Calculated properties

* Hf3VCN3 (space group I4mm), biaxial ε∥ = +1%, (001) plane: GGA-PBE (remark: doubtful) average DOS within approximately ±0.2 eV of the Fermi level 0.466 states/eV per atom, E_strain 4.161 meV per atom, avg. in-plane stress (+ = tension) 5.773 GPa
* grattarolaite (Fe3PO7) (space group R3m), -2.4% biaxial strain in the (0001) plane: LDA+U (remark: not the ground state) largest single-site spin moment (m_max) 4.299 μB; vs lab value: unstrained Fe3PO7 (rhombohedral, non-centrosymmetric, R3m): ordered moment = 4.3 μB (powder, for Fe)
* B2 NiAl: PET-OMAD-S (machine-learned potential) (remark: without LO-TO splitting) highest-frequency Γ mode without LO–TO splitting 297 1/cm
* Rh2CoPtAl4 (space group P4/mmm): GGA-PBEsol net magnetization 0.05 μB per atom
* InAlSTe2, isolated sheet: PET-OMat-S (machine-learned potential) E_form -0.39 eV/atom
* ScTlS2 (space group P63/mmc), +2% biaxial strain in (10-10), no Poisson relaxation: r²SCAN (remark: without LO-TO splitting) highest-frequency Γ mode without LO–TO splitting 358 1/cm
* Ga5AlAs6 (space group P3m1): GGA-PBEsol hole conductivity effective mass (directional harmonic mean) 0.090 m_e
* ZrSiC2 (space group P3m1): rev-vdW-DF2 atomic volume 13.4 Å³/atom
* Ca3SiSe (space group Imma): r²SCAN lowest optical phonon frequency at Γ (imaginary shown as negative) -67.01 1/cm
* Ti3Cr2N5 (space group C2/m): GGA-PBE (remark: doubtful: it includes the strain energy of another functional's geometry) E_form -1.30 eV/atom
* cubic perovskite BaZrO3, at 6 gigapascals: GGA-PBE lattice parameter a 4.184 angstrom, calculated density 6.269 g cm⁻³, ⟨dNN⟩ 2.265 angstrom, shortest Ba–X distance (X in the first shell) 2.959 angstrom, first-shell Ba bond distance (max.) 2.959 angstrom, relative volume change -3.628 %; vs lab value: BaZrO3 (cubic, Pm-3m) at ambient pressure: density = 6.26 g/cm³ (theoretical density); BaZrO3 (perovskite, Pm-3m) at ambient pressure: a = 4.18 Å
* CaSn3O4, isolated sheet: GGA-PBEsol (remark: doubtful) E_vac − E_CBM 1.81 eV